Calculated properties

Formula, Space group, Case, measured, Theory, Remark, Result
BeZnSeTe, R3m, -, -, DSH, -, calculated min. direct gap 2.776 eV
trigonal Ge3Ga3Sb3SeS2, P31m, "uniaxial [11-20] strain of +2%, laterally clamped", -, HISS, -, calculated min. direct gap 1.049 eV
Pb2SnZnS4, Pm, -, -, HSE06, -, calculated min. direct gap 2.332 eV
hexagonal ZnCdRb2As2, P-6m2, -, -, HSE06, -, calculated min. direct gap 0.343 eV; mh* (harmonic average over directions) 0.119 m_e
tetragonal HfMgN2, I4_1/amd, uniaxially strained by +3.6% along [100], -, PBEsol, -, calculated min. direct gap 0.702 eV
alpha-dibismuth triselenide, -, "uniaxial [0001] strain of -4.5%, laterally clamped", "unstrained Bi2Se3 (tetradymite, R-3m): band gap 0.27 eV (298 K)", HSEsol, -, calculated min. direct gap 0.455 eV
GeBi2Te4, R-3m, "-1.5% uniaxial strain along [0001], other dimensions held", unstrained GeBi2Te4 (R-3m): band gap 0.18 eV, rVV10, -, calculated min. direct gap 0.441 eV
monoclinic ScBS3, C2/m, -, -, HSE06, -, calculated min. direct gap 2.333 eV
Be2CdZn2S5, R3m, +2% biaxial strain in the (11-20) plane, -, M06-SX, -, calculated min. direct gap 3.113 eV
rhombohedral PbCs2Se2O8, R-3m, lattice parameters set to Rb2PbSe2O8 values, -, HSE06, -, calculated min. direct gap 5.652 eV
rhombohedral PbIn2BaO6, R-3, -, -, HISS, -, calculated min. direct gap 4.252 eV; arithmetic mean of the Voigt and Reuss shear moduli 43.28 GPa; Young's modulus E in the Hill approximation 112.7 GPa; C11 220.7 GPa; C12 87.98 GPa; C13 38.74 GPa
monoclinic InK2RbCl4, P2/m, -, -, r2SCAN+rVV10, -, calculated min. direct gap 3.764 eV
low cristobalite (silicon(IV) oxide), -, -, "SiO2 (P42/mnm): optical gap 8.75 eV (single crystal, 290 K, optical absorption threshold)", LAK, -, calculated min. direct gap 5.852 eV
TiFeTe, F-43m, -, -, HSE06, -, calculated min. direct gap 2.648 eV
Si3Ge2Sn, I-4m2, -2.4% uniaxial strain along [001], -, B3LYP, -, calculated min. direct gap 1.267 eV
CaGeO3, Cmcm, -, -, r2SCANh, -, calculated min. direct gap 4.371 eV
rhombohedral AuYTe2, R-3m, -, -, DD-r2SCANH, -, calculated min. direct gap 2.409 eV
YNaSe2, P-3m1, -, -, LDA (VWN), -, calculated min. direct gap 2.439 eV
rhombohedral Mg6SeTe5, R3, -, -, HSE06, -, calculated min. direct gap 3.163 eV
rhombohedral Y2MgGeO6, R-3, -, -, evGW@r2SCAN, -, calculated min. direct gap 7.856 eV
rhombohedral Bi3AsSe6, R3m, -, -, HSEsol, -, calculated min. direct gap 0.492 eV
beta-Y2Si2O7, C2/m, +0.75% biaxial strain in the (100) plane, -, HSE06, -, calculated min. direct gap 6.586 eV
tetragonal Ag2MgSiS4, I-42m, under 1 GPa, -, PBEsol, -, calculated min. direct gap 1.542 eV
monoclinic tin dichloride (SnCl2), C2/m, -, SnCl2 (Pnma): band gap 3.9 eV, HISS, -, calculated min. direct gap 3.508 eV
rhombohedral Ga2In3AsP4, R3m, -, -, HSE06, -, calculated min. direct gap 0.934 eV
rhombohedral HgCaO2, R-3m, uniaxially strained by +4.5% along [11-20], -, DD-r2SCANH, -, calculated min. direct gap 5.252 eV
orthorhombic CdNa2Cl4, Cmmm, lattice parameters set to Na2CdBr4 values, -, r2SCANh, -, calculated min. direct gap 5.202 eV
tetragonal LaLiS2, I4_1/amd, lattice parameters set to LiYS2 values, -, LDA, -, calculated min. direct gap 1.200 eV
monoclinic AuCuTlRbI4, C2, uniaxially strained by +1% along [100], -, rev-vdW-DF2, -, calculated min. direct gap 2.096 eV
monoclinic Cd2Cs2SPo2, C2/m, "uniaxial [001] strain of +3%, laterally clamped", -, B1WC, -, calculated min. direct gap 1.741 eV
tetragonal Be2BaPAs, I4mm, -, -, rSCAN, -, calculated min. direct gap 0.384 eV
Mo3SnS6Se2, P3m1, -, -, HISS+SOC, doubtful, calculated min. direct gap 1.349 eV